Calculated properties

SnSi5C6 [No. 156] by DFT-PBEsol => cell length a 3.160 Å, unit cell dimension c 15.58 Å, density 4.083 g/cm³, mean nearest-neighbour (NN) spacing 1.897 Å
ordered Ge0.5Si0.5O2 [No. 20], +2% uniaxial strain along [001], other dimensions held by DFT-PBE => strain energy 0.449 meV/atom, σ (uniaxial, tension positive) 0.835 GPa
alpha-quartz SiO2 [P3221], +2% uniaxial strain along [0001] by WC => average volume per atom 13 Å³/atom; vs observed: unstrained SiO2 (P3221): volume = 12.56 Å³/atom (298 K, diffraction)
CuNi2Co [No. 12] by DFT-PBE => DOS near EF (about ±0.2 eV) 1.026 states/eV per atom, average vF 2.684 10⁵ m/s, spin polarization ratio near the Fermi energy -66.63 %, maximum atom-resolved spin moment 1.704 μB
GaTlSTe [No. 69] by DFT-r2SCAN => average volume per atom 27 Å³/atom
NiMgKO6I [No. 149], +3.6% biaxial strain in the (0001) plane, other dimensions held by PBEsol+U => maximum atom-resolved spin moment 1.721 μB
Al2WTi [No. 139] by PET-OMat-S (machine-learned potential) => wavenumber of the lowest-lying optical phonon at the Brillouin zone centre (negative if imaginary) 193.1 1/cm
CdAl4 [R-3m], +2% uniaxial strain along [11-20] by DFT-PBEsol => average volume per atom 17 Å³/atom
NbZrCN [P4/mmm], -1% uniaxial strain along [100] by MACE-MPA-0 (machine-learned potential) => average volume per atom 12 Å³/atom
Cu2As2O7 (copper diarsenate) [No. 5], -2% biaxial strain in the (100) plane by DFT-PBE (remark: not the ground state) => d_max from As to its first coordination shell 1.765 Å, relative change in the (100) interplanar spacing 1.402 %
ordered GaTe0.5Se0.5 [No. 164], +3.6% biaxial strain in the (0001) plane by PET-OMAD-S+D3(BJ) (machine-learned potential) (remark: without LO-TO splitting) => highest-frequency Γ mode without LO–TO splitting 282 1/cm
Zn2HfSnO6 [R3], +1.6% biaxial strain in the (11-20) plane by MACE-MPA-0 (machine-learned potential) => strain energy 4.641 meV/atom, mean in-plane stress σ∥ (positive = tensile) 3.906 GPa
AlB3P4 [No. 44] by PBE+D3(BJ) => average volume per atom 17 Å³/atom
Ni2GeSi [Cm] by DFT (LDA) => cell length a 11.17 Å, lattice parameter b 6.688 Å, unit cell dimension c 5.196 Å, density 7.464 g/cm³, mean nearest-neighbour (NN) spacing 2.270 Å, β (conventional cell) 90.09 degrees
AlIn6As7 [No. 160] by PET-MAD-S 1.6+D3(BJ) (machine-learned potential) (remark: without LO-TO splitting) => highest-frequency Γ mode without LO–TO splitting 368 1/cm
AlAu [No. 166] by DFT-r2SCAN => C13 119.2 GPa, C33 240.5 GPa, C44 53.64 GPa, ν_VRH 0.419
ordered Sn0.25Si0.75O2 [No. 5], +3% uniaxial strain along [010] by HSE06@PBE => calculated energy gap 5.4 eV
Ta2S5 [No. 139], at 3 GPa by DFT (LDA) => DOS near EF (about ±0.2 eV) 0.413 states/eV per atom
In2SrAs2 [No. 194], -1.2% uniaxial strain along [11-20] by MACE-MPA-0 (machine-learned potential) (remark: without LO-TO splitting) => highest-frequency Γ mode without LO–TO splitting 186 1/cm
MoSeTe [No. 164], +3% biaxial strain in the (0001) plane by PBE+D3(BJ) => cell length a 3.488 Å, unit cell dimension c 13.06 Å, density 7.304 g/cm³, mean nearest-neighbour (NN) spacing 2.618 Å, minimum first-shell coordination distance d_min of Te 2.724 Å, d_max from Te to its first coordination shell 2.724 Å
GaAlN2 [P3m1] by DFT-PBE (remark: doubtful: it includes the strain energy of another functional's geometry) => E_f -0.9 eV/atom
Pd2NaO3 [No. 166] by DFT-PBEsol => average volume per atom 15 Å³/atom
TiZrBa2O6 [No. 123], -1.5% biaxial strain in the (110) plane by PBE0 => calculated minimum direct band gap 4.524 eV
fluorite-type Al2Cu [Fm-3m] by PET-OMAD-S (machine-learned potential) (remark: without LO-TO splitting) => highest-frequency Γ mode without LO–TO splitting 283 1/cm
Sb2Te3 (diantimony tritelluride) [No. 166], +3% biaxial strain in the (0001) plane by r2SCAN+rVV10 => wavenumber of the lowest-lying optical phonon at the Brillouin zone centre (negative if imaginary) 45.16 1/cm
ordered Mg0.25Zn0.75O [No. 156], -3% uniaxial strain along [0001], other dimensions held by DFT-r2SCAN => calculated energy gap 1.7 eV; vs observed: Mg0.25Zn0.75O (alloy, P63mc): band gap = 3.83 eV (film, optical absorption)
ordered In0.5Ga0.5As [No. 156] by CHGNet 0.3.0 (machine-learned potential) => C44 2.81 GPa, ν_VRH 0.472, estimated Vickers hardness (empirical correlation) 0.372 GPa, longitudinal wave speed cL in a polycrystal 2.971 km/s, vt (polycrystal) 0.687 km/s, Debye temperature from elastic constants 78.27 K
GeSb2Te4, sheet, -0.75% biaxial strain in its plane by PET-MAD-S 1.6 (machine-learned potential) => strain energy 0.714 meV/atom, average in-plane stress σ2D (+ tensile, − compressive) -0.698 N/m
AuNiMn2Sb2 [No. 160], -0.5% biaxial strain in the (0001) plane by DFT-PBE => average volume per atom 20 Å³/atom
Ba2ZrSnO6 [P4/mmm], +1% uniaxial strain along [100] by DFT-r2SCAN (remark: doubtful) => hole effective mass (harmonic mean over directions) 1.395 m_0
ordered Hf0.75Zr0.25O2 [No. 1], +1.5% shear strain between [010] and [001] by DFT-PBEsol => mean nearest-neighbour (NN) spacing 2.069 Å, minimum first-shell coordination distance d_min of Zr 2.051 Å, d_max from Zr to its first coordination shell 2.265 Å
Mo3W2Nb [No. 35], -3% biaxial strain in the (010) plane by r2SCAN+rVV10 => DOS near EF (about ±0.2 eV) 0.474 states/eV per atom